DFT results

Q: What does PET-OMAD-S (machine-learned potential) give for a Zn_{Pd} center in MgPtPd2 in P4/mmm, #123 (1 out of 16)?
A: The substitution energy is -0.72 eV.

Task: estimate the TASK result for the (110) surface plane of Ba4Bi2S in C2/m, #12 (8.9 Å thin film).
Answer: electron affinity 0.52 eV

Q: What does r²SCAN give for LiMnO2 in Fddd, #70?
A: The largest spin moment on one atom is 3.371 μB.
In experiments on LiMnO2 (Pmmn), the ordered moment is 3.69 μB (for Mn, at 11 K, by neutron diffraction, on a powder).

Q: What does LDA give for a Cu_{Ca} center in CaGeO3 perovskite in Pnma, #62 (1 out of 8) (remark: doubtful: the run may have ended in a false, metastable or unconverged electronic or spin state)?
A: The net spin moment of the cell is 0.000 μB and the largest spin moment on one atom is 0.000 μB.

Q: What does r²SCAN give for the (001) surface plane of Pd2Ni in Immm, #71 (12.2 Å thin film)?
A: The magnetic moment is 0.56 μB per atom.

Task: estimate the r²SCAN+D3(BJ) result for the (100) surface plane of FrNa2AsS4 in I-42m, #121 (3.6 Å thin film).
Answer: ionization energy 5.61 eV

Q: What does HSE06 give for a neutral Al interstitial in Ga3Al3P5Sb in Cm (36-atom cell)?
A: The calculated widest gap near the Fermi level is 1.317 eV and the calculated gap between filled and empty levels is 0.000 eV.

Q: What does r²SCAN give for Nb substituting for Bi in rhombohedral BiFeO3 in R3c (1 in 8) (remark: doubtful)?
A: The substitution energy is -2.46 eV.

Q: What does r²SCAN give for the (10-10) surface plane of ScCu3Ga2 in P6_3/mmc, #194 (10.7 Å thin film)?
A: The work function is 4.61 eV.

Task: estimate the PBEsol result for a neutral Al vacancy in Al4Sb3P in P-43m (32-atom cell) (remark: doubtful: the moment doesn't fit the electron count, so bands are partly filled on this k-mesh).
Answer: calculated widest gap near the Fermi level 0.577 eV and calculated gap between filled and empty levels 0.000 eV

Task: estimate the MACE-MPA-0 (machine-learned potential) result for Na2NiSe2 in Cmc2_1, #36.
Answer: volume 21.8 Å³ per atom

Q: What does r²SCAN give for a Zr_{Nb} center in Ti3Nb2Ru5 in P-1, #2 (1 out of 6)?
A: The substitution energy is -0.76 eV.